Computed values

formula	space group	system	functional	remark	result	expt.
SrPbZr₂O₆	Pmm2	-	WC	-	computed direct gap Eg,dir 3.280 eV	-
BaTiGe	P4/nmm	under biaxial strain of +1.6% in the (001) plane, other dimensions fixed	revPBE	-	density of electronic states g(E) within roughly 0.2 eV on either side of the Fermi level 1.169 states/eV per atom	-
Co4C2AsCl	P-6m2	-	GGA-PBEsol	-	ΔEf 0.08 eV atom⁻¹	-
cobalt monoaluminide	Imma	-	GGA-PBE	-	largest local spin magnetic moment μ_spin 0.104 μ_B; relative energy E_rel (reference: R3̄m ordering) -31.45 meV per atom	-
chromium(III) nitride	I4/mmm	-	GGA-PBE	-	density of electronic states g(E) within roughly 0.4 eV on either side of the Fermi level 0.498 states/eV per atom; largest local spin magnetic moment μ_spin 2.381 μ_B	CrN (orthorhombic antiferromagnetic, Pnma): ordered moment = 2.36 μB (for Cr, neutron diffraction)
iron monoboride	Cmcm	-	PET-OMat-S (machine-learned potential)	-	V/N 8.0 Å³/atom	FeB (Pnma): volume = 8.23 Å³/atom (300 K, diffraction)
Pd₃Cu	I4/mmm	-	MACE-MPA-0 (machine-learned potential)	without LO-TO splitting	top zone-centre optical mode 201 cm^-1	-
PtCo2NiB4	Pm	-1.5% biaxial strain in the (100) plane	GGA-PBEsol	-	V/N 8.3 Å³/atom	-
SnGeSi2O8	Imm2	+0.5% uniaxial strain along [010]	r²SCAN	-	computed E_gap 3.47 eV	-
WTiMo₂Te₈	Cm	(100) biaxial strain, ε = +1.5%	DFT-LDA	-	computed E_gap 0.00 eV	-
diniobium pentoxide	Pmmn	-	HSE06@PBE	-	computed direct gap Eg,dir 4.920 eV	Nb2O5 (orthorhombic, Pbam): band gap = 3.5 eV
Cu₄AlGa₃O₈	P3̄m1	-	GGA-PBEsol	-	volumetric mass density 6.004 g/cm^3; avg. NN distance rNN 1.879 Å; a 2.943 Å; c 22.80 Å; Al-site bond length averaged over the 6 nearest neighbours 1.941 Å	-
α-elemental tin	Fd3̄m	under biaxial strain of +1.5% in the (001) plane, other dimensions fixed	GFN1-xTB (tight binding)	-	softest optical mode frequency at q = 0 (negative if unstable) 205.8 cm^-1	-
B2 AlPt	Pm-3m	-	GGA-PBE	-	density of electronic states g(E) within roughly 0.2 eV on either side of the Fermi level 0.330 states/eV per atom; average band velocity magnitude at EF 10.22 10⁵ m/s	-
Cd₂OS	P3m1	-	GGA-PBEsol	-	a 3.831 Å; c 6.306 Å; volumetric mass density 5.654 g/cm^3; avg. NN distance rNN 2.270 Å; smallest first-neighbour distance of cadmium 2.173 Å; distance from Cd to its farthest first-shell neighbor 2.511 Å	-
Mn2STe	Cm	-	DFT-LDA	-	largest local spin magnetic moment μ_spin 3.331 μ_B	-
SrSc₂ZrO₆	R32	-	GGA-PBE	-	a 5.682 Å; c 14.00 Å; volumetric mass density 4.642 g/cm^3; avg. NN distance rNN 2.058 Å	-
Li₅Fe₂Mn₅O₁₂	C2	-	PBE+U	-	V/N 9.7 Å³/atom	-
spinel cobalt(II,III) sulfide	-	-	LAK	-	density of electronic states g(E) within roughly 0.4 eV on either side of the Fermi level 0.630 states/eV per atom	-
Hf2VRh	I41/amd	-	LAK	doubtful: it includes the strain energy of another functional's geometry	ΔEf -0.40 eV atom⁻¹	-
Heusler Ni2MnSn	Fm-3m	-	GGA-PBE	-	net spin moment 1.02 μ_B/atom	saturation moment per atom = 1.012 μB (saturation magnetisation)
Cd₂InSbO₂	I4/mmm	-	CHGNet 0.3.0 (machine-learned potential)	doubtful: it relaxed to a cell whose proportions differ from the given one's by over 8%	V/N 20.9 Å³/atom	-
β-Si3N4	P63/m	+2.25% uniaxial strain along [0001]	GGA-PBE	-	softest optical mode frequency at q = 0 (negative if unstable) 172.1 cm^-1	-
Co₂CdZnO₄	Cm	-	GGA-PBEsol	not the ground state	net spin moment 0.76 μ_B/atom	-
PbSi₄Ge₅	Cm	-	GGA-PBE	-	V/N 24.0 Å³/atom	-
NbTiN₂	P6̄m2	-	GGA-PBEsol	without LO-TO splitting	top zone-centre optical mode 686 cm^-1	-
MoVS3Se	P3m1	-3.6% biaxial strain in the (0001) plane, other dimensions held	WC	-	net spin moment 0.00 μ_B/atom	-
MnSnO₄	Cmmm	-	PET-OMat-S (machine-learned potential)	-	softest optical mode frequency at q = 0 (negative if unstable) 77.14 cm^-1	-
MnBi₂S₄	R3̄m	-	rev-vdW-DF2	-	ΔEf -0.48 eV atom⁻¹	-
B₂NP	Amm2	under 2 GPa	GFN1-xTB (tight binding)	doubtful	hole effective mass (harmonic mean over directions) 0.550 m0	-
CoAuSn₈	C222	-	SevenNet-0 (machine-learned potential)	-	V/N 24.6 Å³/atom	-
La2RuTiO6	R-3	-	PET-OMat-S (machine-learned potential)	without LO-TO splitting	top zone-centre optical mode 661 cm^-1	-